First-principles data

1. Ni2NBr (P3m1), under an applied pressure of 5 GPa: r2SCAN+rVV10 density of states within about 0.2 eV of the Fermi level 0.913 states/eV per atom
2. MoTeSe, 2D sheet: DFT (PBE) (remark: doubtful) density of states within about 0.2 eV of the Fermi level 0.343 states/eV per atom
3. fluorite-type nickel disilicide, -3% [001] uniaxial strain: DFT-LDA density of states within about 0.2 eV of the Fermi level 0.290 states/eV per atom, mean Fermi velocity 6.656 10⁵ m/s
4. RuPt (R-3m), +0.5% biaxial strain in the (0001) plane: LDA (VWN) density of states within about 0.2 eV of the Fermi level 1.412 states/eV per atom, mean Fermi velocity 4.382 10⁵ m/s
5. LaFeSi (P4/nmm), +0.5% [110] uniaxial strain: DFT (PBEsol) density of states within about 0.2 eV of the Fermi level 0.885 states/eV per atom, energy relative to the unstrained cell 0.286 meV/atom, uniaxial stress, positive in tension 0.987 GPa
6. ZrSeTe (P-6m2), +2% [11-20] uniaxial strain: r2SCAN+rVV10 (remark: doubtful) density of states within about 0.2 eV of the Fermi level 0.292 states/eV per atom
7. Ta2W3C2N3 (P3m1), +1% biaxial strain in the (0001) plane, other dimensions held: DFT (PBE) density of states within about 0.2 eV of the Fermi level 0.172 states/eV per atom, energy relative to the unstrained cell 5.627 meV/atom, mean in-plane stress, positive in tension 8.347 GPa
8. CuPTe2 (R3m), under an applied pressure of 4 GPa: DFT-LDA density of states within about 0.2 eV of the Fermi level 0.565 states/eV per atom, mean Fermi velocity 6.576 10⁵ m/s
9. HfZrNbN3 (I4mm), -0.8% equibiaxial strain in (001): DFT (PBE) density of states within about 0.2 eV of the Fermi level 0.342 states/eV per atom, energy relative to the unstrained cell 3.181 meV/atom, mean in-plane stress, positive in tension -5.495 GPa
10. ScNbSn4 (F222), +1% equibiaxial strain in (010): revPBE density of states within about 0.2 eV of the Fermi level 0.487 states/eV per atom, energy relative to the unstrained cell 3.274 meV/atom, mean in-plane stress, positive in tension 2.075 GPa
11. B2 cobalt aluminide (Pm-3m), under an applied pressure of 6 GPa: DFT (PBE) density of states within about 0.2 eV of the Fermi level 0.401 states/eV per atom, mean Fermi velocity 2.946 10⁵ m/s, Drude plasma energy (mean over directions) 4.023 eV, resistivity times mean free path, ρλ (mean over directions) 17.05 10⁻¹⁶ Ω m²
12. Ag2InSn (P-6m2), +1.5% [0001] uniaxial strain: DFT (PBE) density of states within about 0.2 eV of the Fermi level 0.397 states/eV per atom, energy relative to the unstrained cell 1.087 meV/atom, uniaxial stress, positive in tension 1.222 GPa
13. NaCl-type lanthanum antimonide: LDA+SOC density of states within about 0.2 eV of the Fermi level 0.162 states/eV per atom, mean Fermi velocity 4.451 10⁵ m/s
14. HfTiSi4 (Amm2), -0.75% [100] uniaxial strain: DFT (PBEsol) density of states within about 0.2 eV of the Fermi level 0.234 states/eV per atom, energy relative to the unstrained cell 0.769 meV/atom, uniaxial stress, positive in tension -1.873 GPa
15. B20 manganese monosilicide, +3% equibiaxial strain in (111): DFT-LDA density of states within about 0.2 eV of the Fermi level 0.891 states/eV per atom, spin polarisation near the Fermi level -3.72 %, largest spin moment on one atom 1.621 μB; vs experiment: unstrained MnSi (B20, P213): ordered moment 0.4 μB (for Mn, approximate, helical ordered state)
16. Ba2BiNbO6 (P4/mmm): DFT-LDA density of states within about 0.2 eV of the Fermi level 0.108 states/eV per atom
17. TiNiSi2 (P4/mmm), +1% [001] uniaxial strain: TPSS density of states within about 0.2 eV of the Fermi level 0.471 states/eV per atom
18. HfTiSe4 (C2/m), -2.25% biaxial strain in the (001) plane: DFT-LDA density of states within about 0.2 eV of the Fermi level 0.218 states/eV per atom
19. hexagonal close-packed palladium: DFT (PBE) density of states within about 0.2 eV of the Fermi level 2.449 states/eV per atom, mean Fermi velocity 2.358 10⁵ m/s
20. CoNiAl2 (P4/mmm), +2.4% equibiaxial strain in (100): LAK density of states within about 0.2 eV of the Fermi level 0.525 states/eV per atom, mean Fermi velocity 3.955 10⁵ m/s
21. CaFeO2 (P4/mmm): SCAN density of states within about 0.2 eV of the Fermi level 0.279 states/eV per atom, mean Fermi velocity 3.803 10⁵ m/s, spin polarisation near the Fermi level -64.33 %, largest spin moment on one atom 3.390 μB
22. SiIn (I-4m2): DFT (PBEsol) density of states within about 0.2 eV of the Fermi level 0.467 states/eV per atom, mean Fermi velocity 10.51 10⁵ m/s
23. WZr4C5 (R-3m), with the lattice vectors of WTi4C5: DFT (PBEsol) density of states within about 0.2 eV of the Fermi level 0.267 states/eV per atom
24. delta′-niobium nitride, initialized in the NiAs-type phase: DFT-LDA density of states within about 0.2 eV of the Fermi level 0.316 states/eV per atom, mean Fermi velocity 4.432 10⁵ m/s
25. TaNb2N3 (P-6m2), -1.5% biaxial strain in the (0001) plane: DFT (PBEsol) density of states within about 0.2 eV of the Fermi level 0.093 states/eV per atom, energy relative to the unstrained cell 12.46 meV/atom, mean in-plane stress, positive in tension -12.53 GPa
26. Au5AgSn2 (Amm2), under an applied pressure of 5 GPa: DFT (PBEsol) density of states within about 0.2 eV of the Fermi level 0.330 states/eV per atom
27. molybdenum phosphide (P6_3/mmc), from an initial WZ structure: WC density of states within about 0.2 eV of the Fermi level 0.955 states/eV per atom, mean Fermi velocity 3.966 10⁵ m/s
28. PtSiC (F-43m): DFT (PBEsol) density of states within about 0.2 eV of the Fermi level 0.436 states/eV per atom, mean Fermi velocity 5.572 10⁵ m/s
29. Co4N (Pm-3m): DFT (PBEsol) density of states within about 0.2 eV of the Fermi level 1.348 states/eV per atom, spin polarisation near the Fermi level -78.79 %, largest spin moment on one atom 1.899 μB; vs experiment: Co4N (Pm-3m): ordered moment 1.48 μB (film, for Co, 300 K, XMCD)
30. NiAg3 (Pm-3m): DFT-LDA (remark: doubtful) density of states within about 0.2 eV of the Fermi level 0.611 states/eV per atom
31. GaSbCl (P-3m1): vdW-DF-C09 density of states within about 0.2 eV of the Fermi level 0.364 states/eV per atom
32. hexagonal nickel selenide: BLYP density of states within about 0.2 eV of the Fermi level 0.717 states/eV per atom, mean Fermi velocity 3.696 10⁵ m/s